Simulation summary

According to r2SCAN, orthorhombic NbBiBa₂O₆ in Amm2, no. 38 (at a pressure of 7.5 GPa) has a volume of 15.3 Å³/atom.

In experiments on unstrained FeSe (P4/nmm), the volume is 19.68 Å³/atom (293 K, diffraction). At the LDA level, FeSe in Cmme (-1.2% biaxial strain in the (001) plane) shows a volume of 17.4 Å³/atom.

According to rigid-ion Morse (force field), tetragonal SnZrBa₂O₆ in P4/mmm, no. 123 has a volume of 14.4 Å³/atom.

According to SevenNet-l3i5 (machine-learned potential), monoclinic AlGa₂InO₆ in Cm, no. 8 has a volume of 11.6 Å³/atom.

According to PBEsol, rhombohedral Bi₄Au₄Hf₂SrBa in R3m, no. 160 has a volume of 28.1 Å³/atom.

According to PBE+D3(BJ), 1T-hafnium disulfide in P3̄m1, no. 164 (biaxial ε∥ = +0.5%, (0001) plane) has a volume of 21.7 Å³/atom.

At the PBEsol level, tetragonal Ni₅PtFeMn in P4/mmm, no. 123 (biaxial ε∥ = -1%, (100) plane) shows a volume of 11.3 Å³/atom.

At the r2SCAN level, orthorhombic ordered In₀.₅Al₀.₅As in Pmn2₁, no. 31 shows a volume of 25.5 Å³/atom.

Experimentally, K2TeBr6 (Fm-3m) has a volume of 34.47 Å³/atom (diffraction). At the PET-OMAD-S (machine-learned potential) level, cubic potassium hexabromotellurate shows a volume of 33.3 Å³/atom.

When SrTiO3 (Pm-3m) is measured, the volume is 11.91 Å³/atom (diffraction). At the LDA+U level, cubic STO in Pm3̄m, no. 221 shows a volume of 11.7 Å³/atom.

According to optB88-vdW, tetragonal Sn₃MgO₄ in P4mm, no. 99 has a volume of 18.3 Å³/atom.

Measurements on TiS2 (C2/m) at ambient pressure find a volume of 39.12 Å³/atom (diffraction). According to PBE, cubic titanium disulfide in Fd3̄m, no. 227 (at a pressure of 8 GPa) has a volume of 17.4 Å³/atom.